Experimentally, NaTaO3 (perovskite, Pnma) has a band gap of 4.0 eV (powder, diffuse reflectance).
Q: What does HSE06 give for NaTaO<sub>3</sub> [R3c, rhombohedral]?
A: The theoretical band gap is 4.34 eV.

Task: estimate the HSE06 result for a 2D form of CoSe (parallel-stacked bilayer with Se in the hollow position).
Answer: theoretical band gap 0.00 eV

Task: estimate the HSE03 result for Co2LiGe [Fm-3m].
Answer: theoretical band gap 0.00 eV

Task: estimate the PBEsol result for SrMg2SnGe [I4mm] (3 + 3 superlattice).
Answer: theoretical band gap 0.00 eV

Task: estimate the optB86b-vdW result for HfZrFeNi [Amm2, orthorhombic].
Answer: theoretical band gap 0.00 eV

Q: What does PBEsol give for LaPrCu2O6 [R-3] (2 + 2 superlattice)?
A: The theoretical band gap is 0.00 eV.

Task: estimate the SCAN result for CuNiAlB<sub>2</sub> [Cmmm, orthorhombic] (1:1 superlattice).
Answer: theoretical band gap 0.00 eV

Task: estimate the PBEsol result for ordered GeAs<sub>0.5</sub>P<sub>0.5</sub> [Amm2, orthorhombic] (1:1 superlattice).
Answer: theoretical band gap 0.00 eV

Q: What does HSE03 give for Pd<sub>3</sub>Cd [P6<sub>3</sub>/mmc, hexagonal]?
A: The theoretical band gap is 0.00 eV.

Q: What does HSE12 give for BaSrMgZnN [Pmm2, orthorhombic] (2:2 superlattice)?
A: The theoretical band gap is 0.00 eV.

Q: What does r²SCAN+SOC give for TiNb<sub>2</sub> [Cmcm, orthorhombic]?
A: The theoretical band gap is 0.00 eV.

Q: What does HISS give for AlAg [P-6m2, hexagonal] (1:1 superlattice)?
A: The theoretical band gap is 0.00 eV.

When Ta3Rh (Pm-3n) is measured, the band gap is 0 eV (A15, a metal, no gap).
Task: estimate the HSE06 result for Ta3Rh [Pm-3n].
Answer: theoretical band gap 0.00 eV

Task: estimate the PBEsol+DMFT result for Rh<sub>2</sub>CoPt<sub>3</sub> [Cmmm, orthorhombic].
Answer: theoretical band gap 0.00 eV

Task: estimate the B1WC result for Pb2Sb2O4ICl [Amm2].
Answer: theoretical band gap 2.81 eV

Q: What does CAM-B3LYP give for ZnIn<sub>2</sub>GeAs<sub>2</sub>P<sub>2</sub> [P-42<sub>1</sub>m, tetragonal] (2:2 superlattice)?
A: The theoretical band gap is 3.54 eV.